First-principles data

Formula	Symmetry	System	Functional	Remark	Result	experimental value
MnP-type PdSi	Pnma	-	PBEsol	-	mean atomic volume 14.5 Å³/atom	volume = 14.51 Å³/atom (diffraction)
ceria (CeO2)	#225	(111) surface plane, film thickness 6.3 Å	LDA (VWN)+SOC	-	computed minimum direct band gap 1.709 eV	bulk CeO2 (fluorite, Fm-3m): smallest direct gap = 3.37 eV (powder, diffuse reflectance)
ZnO	F-43m	N substituting for O, 12.5% N	r²SCAN	-	unit-cell edge length a 4.560 angstrom; average distance from the dopant site to its 4 nearest neighbors 1.932 angstrom; per-atom volume change ΔV/V_0 -0.261 %	-
Sn2Se3S	#166	-	SevenNet-l3i5 (machine-learned potential)	-	bulk elastic modulus 29 GPa	-
cubic perovskite CaZrO3	-	Zr-site Nb, 12.5% Nb doping	PBE	doubtful	total spin moment per cell 0.332 Bohr magnetons; largest atomic spin magnetic moment 0.166 Bohr magnetons	-
Hf3ZrSe8	#164	isolated sheet, 1L	HSE06@PBE	-	electron affinity χ 4.67 eV	-
TaMoN2	Imm2	(100) surface, 4.3 Å film	PBEsol	-	average nearest-neighbor distance 2.098 angstrom; distance between the top and bottom atomic planes of the slab 2.732 angstrom; shortest nearest-neighbor distance 2.069 angstrom	-
M'-YTaO4	#13	-	PBE	-	computed VBM–CBM gap 4.04 eV	optical gap = 5.1 eV (at an unstated temperature, from absorption and luminescence, on a powder)
TiMoN2	#187	-	PBEsol	-	E_f -1.24 eV atom⁻¹	-
Fe2CoNi	#123	(110) surface plane, film thickness 3.6 Å	PBE	-	N(E) within ~0.2 eV of E_F 1.321 states/eV per atom; spin polarisation in the vicinity of the Fermi level -74.23 %; largest atomic spin magnetic moment 2.886 Bohr magnetons	-
diamond cubic Si	Fd-3m	(111) surface, 15.7 Å film, hydrogen-capped	PBEsol	-	computed minimum direct band gap 1.603 eV	bulk Si (Fd-3m): smallest direct gap = 3.4 eV (298 K, at Γ)
Cd2AsP3	#5	-	PBEsol	-	volumetric mass density 4.870 g/cm3; average nearest-neighbor distance 2.349 angstrom; unit-cell edge length a 9.021 angstrom; lattice parameter b 7.591 angstrom; c 4.486 angstrom; conventional unit cell angle β 119.3 degrees	-